DFT-PBEsol gives Li3Fe3TeO8 [R-3m] (+1.6% uniaxial strain along [0001], other dimensions held) (remark: doubtful) a density of states within about 0.4 eV of the Fermi level of 0.396 states/eV per atom and a spin polarisation near the Fermi level of -87.12 %.
DFT-PBEsol gives Mn2FeCoNi12 [Pmmm, No. 47] a density of states within about 0.4 eV of the Fermi level of 1.056 states/eV per atom, a spin polarisation near the Fermi level of -35.15 % and a largest spin moment on one atom of 3.235 μB.
DFT-PBEsol gives RuMo3Si8 [Cmmm, No. 65] a density of states within about 0.4 eV of the Fermi level of 0.334 states/eV per atom.
RPBE gives Cu7MnAs4 [P-42m, No. 111] (at a pressure of 1 GPa) a density of states within about 0.4 eV of the Fermi level of 0.344 states/eV per atom, a spin polarisation near the Fermi level of 27.03 % and a largest spin moment on one atom of 3.088 μB.
DFT-PBE gives KIr4O8 [I4/m] (-3% biaxial strain in the (001) plane) a density of states within about 0.4 eV of the Fermi level of 0.510 states/eV per atom and a mean in-plane stress, positive in tension of -6.718 GPa.
DFT-PBEsol gives SrLa2Cu2O6 [I4/mmm, No. 139] (-3% [100] uniaxial strain) a density of states within about 0.4 eV of the Fermi level of 0.157 states/eV per atom, an energy relative to the unstrained cell of 9.049 meV/atom and a uniaxial stress, positive in tension of -7.493 GPa.
RPBE predicts that CaPt2Al9 [P6/mmm, No. 191] (+2% equibiaxial strain in (0001)) has a density of states within about 0.4 eV of the Fermi level of 0.373 states/eV per atom, an energy relative to the unstrained cell of 9.301 meV/atom and a mean in-plane stress, positive in tension of 3.569 GPa.
DFT-PBEsol predicts that CoNiAl2 [P3m1, No. 156] has a density of states within about 0.4 eV of the Fermi level of 0.751 states/eV per atom, a spin polarisation near the Fermi level of -25.51 % and a largest spin moment on one atom of 1.765 μB.
DFT-PBE gives Ag9InSnBi [P3m1, No. 156] (+1% equibiaxial strain in (0001)) a density of states within about 0.4 eV of the Fermi level of 0.335 states/eV per atom, an energy relative to the unstrained cell of 0.944 meV/atom and a mean in-plane stress, positive in tension of 0.840 GPa.
DFT-PBE gives Ta4WVC6 [P3m1, No. 156] (cell parameters taken from Ta4WZrC6) a density of states within about 0.4 eV of the Fermi level of 0.414 states/eV per atom.
MS2 gives Re4STe7 [P3m1, No. 156] a density of states within about 0.4 eV of the Fermi level of 0.732 states/eV per atom, a spin polarisation near the Fermi level of 20.54 % and a largest spin moment on one atom of 0.705 μB.
DFT-PBEsol predicts that CuTe [P63mc] has a density of states within about 0.4 eV of the Fermi level of 0.673 states/eV per atom.
DFT-PBEsol gives NbW3O8 [Cmmm, No. 65] (+4.5% [001] uniaxial strain) (remark: doubtful: the cells may differ in a second way, such as a distortion that only some of them made, so their differences needn't come from the stated change) a density of states within about 0.4 eV of the Fermi level of 0.409 states/eV per atom, an energy relative to the unstrained cell of 47.56 meV/atom and a uniaxial stress, positive in tension of 13.18 GPa.
DFT-PBE predicts that LiCuTi4S8 [F-43m, No. 216] (remark: doubtful) has a density of states within about 0.4 eV of the Fermi level of 0.491 states/eV per atom.
DFT-PBE predicts that TaMo5N6 [P3m1, No. 156] has a density of states within about 0.4 eV of the Fermi level of 0.727 states/eV per atom.
DFT-PBEsol predicts that Au2CuSn3 [P63/mmc, No. 194] (-0.75% equibiaxial strain in (0001)) has a density of states within about 0.4 eV of the Fermi level of 0.337 states/eV per atom, an energy relative to the unstrained cell of 1.409 meV/atom and a mean in-plane stress, positive in tension of -1.266 GPa.
PBE+D3(BJ) gives WMo2TaTe8 [Pm, No. 6] a density of states within about 0.4 eV of the Fermi level of 0.336 states/eV per atom.
DFT-r2SCAN gives HfTi3Nb2N6 [P3m1] (at 2 GPa) a density of states within about 0.4 eV of the Fermi level of 0.411 states/eV per atom.
DFT-PBE gives Mn2PBr [Cm, No. 8] a density of states within about 0.4 eV of the Fermi level of 0.397 states/eV per atom and a largest spin moment on one atom of 3.637 μB.
DFT-PBEsol predicts that Nb2C (niobium hemicarbide) [Fd-3m, No. 227] (remark: doubtful: the average over energy may be far from the value at the Fermi level itself, and can even change the other way) has a density of states within about 0.4 eV of the Fermi level of 0.744 states/eV per atom.
DFT-r2SCAN predicts that Ti5Ga4 [P63/mcm, No. 193] (-2.4% equibiaxial strain in (0001)) has a density of states within about 0.4 eV of the Fermi level of 0.948 states/eV per atom, an energy relative to the unstrained cell of 17.30 meV/atom and a mean in-plane stress, positive in tension of -7.728 GPa.
DFT (LDA) gives ZrFe6Ge6 [P6/mmm, No. 191] a density of states within about 0.4 eV of the Fermi level of 0.994 states/eV per atom, a spin polarisation near the Fermi level of -27.56 % and a largest spin moment on one atom of 1.751 μB. As measured, it has an ordered moment of 1.96 μB (for Fe, 2 K, powder neutron diffraction).
PBE+D3(BJ) predicts that Nb2W2S7Se [Pm, No. 6] (-3.6% strain along [100], no Poisson relaxation) (remark: doubtful) has a density of states within about 0.4 eV of the Fermi level of 0.450 states/eV per atom.
r2SCAN+rVV10 predicts that WMo3S8 [Pm, No. 6] has a density of states within about 0.4 eV of the Fermi level of 0.285 states/eV per atom.